{"compound": "(100)-oriented MgCd2SSe2 surface", "space_group": "Immm", "system": "7.8 Å thick", "method": "TPSS", "calculated Eg (direct) [eV]": 0.637}
{"compound": "arsenopyrite-type RhP2", "space_group": "P21/c", "method": "SCAN+rVV10", "calculated Eg (direct) [eV]": 0.914}
{"compound": "PbCdBr2I2", "space_group": "C2/m", "system": "isolated sheet, 2 monolayers", "method": "HSE06+D3(BJ)", "calculated Eg (direct) [eV]": 3.735}
{"compound": "(110)-oriented PbClBr surface", "space_group": "Pnma", "system": "7.8 Å thick", "method": "DFT-HSE06", "calculated Eg (direct) [eV]": 4.277}
{"compound": "(010)-oriented CdZnO2 surface", "space_group": "Pna21", "system": "6.9 Å thick", "method": "DFT (LDA)", "calculated Eg (direct) [eV]": 0.853}
{"compound": "Ga3AlAs2Sb2", "space_group": "Cm", "system": "(010) surface, 10.5 Å film", "method": "sX-LDA", "calculated Eg (direct) [eV]": 0.920}
{"compound": "Ti2SnO6", "space_group": "P-31m", "method": "DFT (LDA)", "calculated Eg (direct) [eV]": 2.322}
{"compound": "rock-salt BaPo", "method": "SCAN+rVV10", "calculated Eg (direct) [eV]": 2.155}
{"compound": "BaAg2SiSe2Te2", "space_group": "Fmm2", "system": "(110) surface, 10.9 Å film", "method": "HISS", "calculated Eg (direct) [eV]": 2.305}
{"compound": "(010)-oriented In4AlP2Sb3 surface", "space_group": "Imm2", "system": "8.8 Å thick", "method": "DFT-r2SCAN", "calculated Eg (direct) [eV]": 0.693}
{"compound": "CdZn3O4", "space_group": "I-42m", "method": "DFT-HSE06", "calculated Eg (direct) [eV]": 1.881, "measured": "CdZn3O4 (alloy, P63mc): band gap = 2.46 eV (film, near-band-edge luminescence)"}
{"compound": "In2S2Se", "space_group": "R-3m", "method": "HSEsol", "calculated Eg (direct) [eV]": 1.371, "hole effective mass (harmonic mean over directions) [m0]": 0.850}